Within LDA, Ga3BAs4 (space group P-43m) is found to have a volume of 19.8 Å³ per atom.

2H-SnS2 (space group P-3m1) (+1% biaxial strain in the (0001) plane) was studied in r²SCAN+D3(BJ), where its volume equals 23.2 Å³ per atom.

Within r2SCAN, CaNi2P2 (space group I4/mmm) is found to have a volume of 14.1 Å³ per atom.

Al3AsSb2 (space group P3m1) (-3% uniaxial strain along [0001]) was studied in LAK, where its volume equals 27.8 Å³ per atom.

delafossite AlCuO2 (space group R-3m, No. 166) (-2% biaxial strain in the (0001) plane) was studied in LDA, where its volume equals 9.3 Å³ per atom. Experimentally, unstrained AlCuO2 (R-3m) has a volume of 10.04 Å³/atom (diffraction).

Within TPSS, zinc-blende GaSb is found to have a volume of 29.4 Å³ per atom.

tetragonal AlInSe4Zn (space group I-4, No. 82) was studied in rev-vdW-DF2, where its volume equals 25.8 Å³ per atom.

B2 MoTa (1 + 1 superlattice) was studied in EAM (force field), where its volume equals 16.7 Å³ per atom.